{"formula": "intermetallic Mn₃Co₄Al", "sg": "I4/mmm", "case": "(112)-oriented surface", "xc": "r²SCAN", "work function Φ [eV]": 4.12}
{"formula": "Li₄Sc₃Zr₇Ir₈Cu₃Sn₆Sb₄", "sg": "Pm", "case": "(201)-oriented surface", "xc": "r²SCAN", "remark": "may be polar", "surface energy per unit area [J/m2]": 1.60}
{"formula": "Ca2Al2O5", "sg": "Ima2", "case": "(010) surface", "xc": "r²SCAN", "surface energy per unit area [J/m2]": 1.62}
{"formula": "Cu2Sb-type manganese aluminum germanide", "xc": "r²SCAN", "cell volume per atom [Å³/atom]": 14.8, "measured": "volume = 15.15 Å³/atom (diffraction)"}
{"formula": "Al2AsP", "sg": "P-4m2", "xc": "an optimally tuned hybrid (PBE-based, with a spin-orbit correction)", "calculated difference between the minimum direct gap and the fundamental gap with the optimally tuned hybrid functional [eV]": 0.21}
{"formula": "intermetallic Ru₅GaAl₇", "sg": "I4mm", "xc": "r2SCAN, from the Fermi surface", "mean plasma energy ħω_p [eV]": 3.75}
{"formula": "In4Hf3O12", "sg": "P-1", "case": "(111) surface", "xc": "r²SCAN", "surface energy per unit area [J/m2]": 0.92}
{"formula": "BaCa2(O2)3", "sg": "P-1", "xc": "derived from HSE06, and from the study of self-trapping (r2SCAN, with the carrier's self-interaction removed), with any spin-orbit correction", "calculated separation of the self-trapped hole level from the CBM (any SOC correction included in the gap) [eV]": 2.18}
{"formula": "Fe₃V₂O₈(AsO₄)", "sg": "Cmcm", "xc": "r2SCAN+U", "energy relative to the most stable decomposition products [meV per atom]": 7}
{"formula": "Ba2(O2)5", "sg": "C2/m", "xc": "r2SCAN+rVV10", "remark": "the magnetic order is undecided", "total magnetic moment per atom [μB/atom]": 0.25}
{"formula": "KAg3GaTa3O12", "sg": "P21/m", "case": "neutral O vacancy", "xc": "r²SCAN", "vacancy-induced change in total magnetic moment [μ_B]": -2.03}
{"formula": "Cd4PoSe3", "sg": "I-42m", "case": "(103) surface", "xc": "r²SCAN", "surface energy per unit area [J/m2]": 0.42}
{"formula": "zinc chromium zirconium nitride Zn₄₇Cr₁₅Zr₂N₆₄", "sg": "Cm", "xc": "r²SCAN", "energy relative to the most stable decomposition products [meV per atom]": 20}
{"formula": "intermetallic LaTh₂Ru₃", "sg": "P2/c", "xc": "r²SCAN", "ρ [g cm⁻³]": 11.14, "cohesion energy [eV/atom]": 6.18, "electronic density of states at the Fermi level N(E_F) [per eV per atom]": 0.65}
{"formula": "potassium sodium tin selenide K₃NaSn₂Se", "sg": "Fd3̄m", "xc": "r2SCAN+rVV10", "ΔE_f [eV/atom]": -0.70}
{"formula": "dialuminum trisulfide", "sg": "P321", "case": "(0001)-oriented surface", "xc": "r2SCAN+rVV10", "ionization potential (IP) [eV]": 5.31}
{"formula": "scheelite-type lutetium orthoarsenate", "xc": "r²SCAN", "ρ [g cm⁻³]": 7.76, "energy relative to the most stable decomposition products [meV per atom]": 8, "cohesion energy [eV/atom]": 5.67}
{"formula": "HgZnAsI", "sg": "Pmma", "case": "interstitial H", "xc": "r2SCAN+rVV10, against HSE06's band edges", "defect donor level below the conduction band edge [eV]": 1.37, "acceptor charge transition level referenced to the VBM [eV]": 0.87, "energy separation between the deepest defect level and the nearest band edge [eV]": 0.87, "formation energy of H_i⁺ at the VBM [eV]": 0.53}
{"formula": "intermetallic NaAu₅", "sg": "P6/mmm", "xc": "r²SCAN", "average energy of a set of vacancies [eV]": 0.71}
{"formula": "Ta10NbPd", "sg": "P4/mmm", "xc": "GGA-PBEsol", "G-modulus [GPa]": 71, "Young's modulus E [GPa]": 192}
{"formula": "iron(III) arsenate", "sg": "P1̄", "case": "(001)-oriented surface", "xc": "r2SCAN+U+rVV10", "ionization potential (IP) [eV]": 7.98}
{"formula": "intermetallic PrNi₄Ru", "sg": "Cmmm", "xc": "r²SCAN", "cell volume per atom [Å³/atom]": 14.8}
{"formula": "lutetium zinc gallium oxide LuZnGaO₄", "sg": "P4₁22", "case": "(110)-oriented surface", "xc": "r²SCAN", "remark": "may be polar", "surface energy per unit area [J/m2]": 1.61}
{"formula": "B₁₃C₃N₁₂", "sg": "P3̄m1", "xc": "r2SCANh", "cell volume per atom [Å³/atom]": 9.4}
{"formula": "Li12Ge2S5", "sg": "R-3m", "xc": "r²SCAN", "ρ [g cm⁻³]": 2.14, "energy relative to the most stable decomposition products [meV per atom]": 20, "cohesion energy [eV/atom]": 3.42}
{"formula": "PdCd₁₅Ge₈Si₈P₃₂", "sg": "P4̄", "case": "(110)-oriented surface", "xc": "r²SCAN", "surface energy per unit area [J/m2]": 0.76}
{"formula": "ordered Cs₀.₁₂₅K₀.₈₇₅", "sg": "Fm3̄m", "case": "(211)-oriented surface", "xc": "r²SCAN", "surface energy per unit area [J/m2]": 0.11}
{"formula": "intermetallic LuTaOs₂", "sg": "Fm3̄m", "case": "(110)-oriented surface", "xc": "r2SCAN+rVV10", "work function Φ [eV]": 4.37}
{"formula": "Cu3Si4O10(OH)2", "sg": "P-1", "xc": "r2SCAN+U+rVV10", "ρ [g cm⁻³]": 3.69, "energy relative to the most stable decomposition products [meV per atom]": 16}
{"formula": "lead titanium oxide Pb₂Ti₅O₁₂", "sg": "P2₁/m", "xc": "r2SCAN+U+rVV10", "cell volume per atom [Å³/atom]": 20.0}
{"formula": "Rb₂Ir₃Ge₂As", "sg": "Cmcm", "xc": "r²SCAN", "ΔE_f [eV/atom]": -0.38}
{"formula": "copper rhenium chloride Cu₂ReCl₆", "sg": "P2₁/c", "case": "(011)-oriented surface, slab: large", "xc": "the study of adsorption in HSE06 (starting from r2SCAN+rVV10's structures)", "CO adsorption energy (HSE06) [eV]": -0.73}